Sc3Ga2AlN6 [Cm], +1.6% biaxial strain in the (100) plane, other dimensions held | GGA-PBE (remark: without LO-TO splitting) | highest zone-center phonon frequency 692 cm-1
rhombohedral Sb2SSeTe [R3m], biaxial ε_∥ = +0.75%, (0001) plane | PBE+D3(BJ) (remark: without LO-TO splitting) | highest zone-center phonon frequency 225 cm-1
Au2Pb [Fd-3m], +2% biaxial strain in the (001) plane, other dimensions held | PET-OMat-S (machine-learned potential) (remark: without LO-TO splitting) | highest zone-center phonon frequency 149 cm-1
tetragonal Bi2Sr4O [I4/mmm] | GGA-PBE (remark: without LO-TO splitting) | highest zone-center phonon frequency 264 cm-1
NaAlH4 [I-4m2] | MACE-MPA-0 (machine-learned potential) (remark: without LO-TO splitting) | highest zone-center phonon frequency 1806 cm-1; vs lab value: NaAlH4 (I41/a): highest zone-centre phonon = 1762 cm⁻¹ (Raman)
ZrSSe, 2D sheet | GGA-PBE (remark: without LO-TO splitting) | highest zone-center phonon frequency 311 cm-1
cubic SnIn7Cu4 [P-43m] | DFT-LDA (remark: without LO-TO splitting) | highest zone-center phonon frequency 194 cm-1
monoclinic ordered Mg0.75Zn0.25Se [Cm] | GGA-PBE (remark: without LO-TO splitting) | highest zone-center phonon frequency 310 cm-1
hexagonal magnesium selenide [P63mc] | MACE-MPA-0+D3(BJ) (machine-learned potential) (remark: without LO-TO splitting) | highest zone-center phonon frequency 330 cm-1
tetragonal Th2SbN2 [I4/mmm], biaxial ε_∥ = -1%, (001) plane | r²SCAN (remark: without LO-TO splitting) | highest zone-center phonon frequency 569 cm-1
LaFeSi [P4/nmm], -3% uniaxial strain along [001] | SevenNet-0 (machine-learned potential) (remark: without LO-TO splitting) | highest zone-center phonon frequency 383 cm-1
rhombohedral Zr2Hf2C3N [R-3m] | PET-OMat-S (machine-learned potential) (remark: without LO-TO splitting) | highest zone-center phonon frequency 670 cm-1
tetragonal CuKH3 [I4/mcm], biaxial ε_∥ = +3%, (001) plane | GGA-PBE (remark: without LO-TO splitting) | highest zone-center phonon frequency 1560 cm-1
LaZn3Si2 [P6/mmm] | GGA-PBE (remark: without LO-TO splitting) | highest zone-center phonon frequency 295 cm-1
tungsten disulfide, 2D sheet, ε = +4.5% along the shortest lattice translation, zero transverse strain | GGA-PBE (remark: without LO-TO splitting) | highest zone-center phonon frequency 415 cm-1
trigonal tellurium | MS2 (remark: without LO-TO splitting) | highest zone-center phonon frequency 134 cm-1; vs lab value: highest zone-centre phonon = 142 cm⁻¹ (Raman)
trigonal Be2Hg2S3Se [P3m1] | SevenNet-l3i5 (machine-learned potential) (remark: without LO-TO splitting) | highest zone-center phonon frequency 592 cm-1
tetragonal tantalum phosphide [I41md] | r²SCAN (remark: without LO-TO splitting) | highest zone-center phonon frequency 411 cm-1; vs lab value: highest zone-centre phonon = 410.9 cm⁻¹ (non-centrosymmetric body-centred tetragonal (NbAs type), single crystal, 300 K, polarized micro-Raman)
rhombohedral InScO3 [R3c] | PW91 (remark: without LO-TO splitting) | highest zone-center phonon frequency 612 cm-1
rhombohedral ordered Ge1.5Si1.5N4 [R3] | SevenNet-l3i5 (machine-learned potential) (remark: without LO-TO splitting) | highest zone-center phonon frequency 891 cm-1
monoclinic AlGa2InSb4 [Cm] | DFT-LDA (remark: without LO-TO splitting) | highest zone-center phonon frequency 317 cm-1
gray selenium, biaxial ε_∥ = +2%, (0001) plane | rVV10 (remark: without LO-TO splitting) | highest zone-center phonon frequency 196 cm-1; vs lab value: unstrained Se (P3221): highest zone-centre phonon = 237 cm⁻¹ (Raman-active A1 mode)
Zr3Si3N8 [P-6] | PET-OMat-S+D3(BJ) (machine-learned potential) (remark: without LO-TO splitting) | highest zone-center phonon frequency 943 cm-1
tetragonal ordered Hf0.5Zr0.5O2 [P-4m2], biaxial ε_∥ = -1.5%, (001) plane | DFT-LDA (remark: without LO-TO splitting) | highest zone-center phonon frequency 699 cm-1
orthorhombic tantalum pentoxide [Pbam] | GGA-PBEsol (remark: without LO-TO splitting) | highest zone-center phonon frequency 1011 cm-1
CaF2-type cobalt disilicide | optB88-vdW (remark: without LO-TO splitting) | highest zone-center phonon frequency 314 cm-1
rhombohedral bismuth telluride [R-3m], +1.6% equibiaxial strain in (0001), other strain components zero | PBE+D3(BJ) (remark: without LO-TO splitting) | highest zone-center phonon frequency 135 cm-1; vs lab value: unstrained Bi2Te3 (R-3m): highest zone-centre phonon = 134 cm⁻¹ (single crystal, 298 K, A1g Raman mode, bulk, Raman spectroscopy)
TaTiAl10 [P312] | PET-OMat-S (machine-learned potential) (remark: without LO-TO splitting) | highest zone-center phonon frequency 347 cm-1
trigonal ordered Ge0.75Si0.25 [P-3m1], uniaxially strained by +0.8% along [0001] | GFN1-xTB (tight binding) (remark: without LO-TO splitting) | highest zone-center phonon frequency 321 cm-1
monoclinic Al2Sc5N7 [C2/m] | SevenNet-l3i5 (machine-learned potential) (remark: without LO-TO splitting) | highest zone-center phonon frequency 738 cm-1
trigonal NiCrSe2 [P-3m1] | MACE-MPA-0 (machine-learned potential) (remark: without LO-TO splitting) | highest zone-center phonon frequency 181 cm-1
hexagonal In2SrP2 [P63/mmc] | r²SCAN (remark: without LO-TO splitting) | highest zone-center phonon frequency 286 cm-1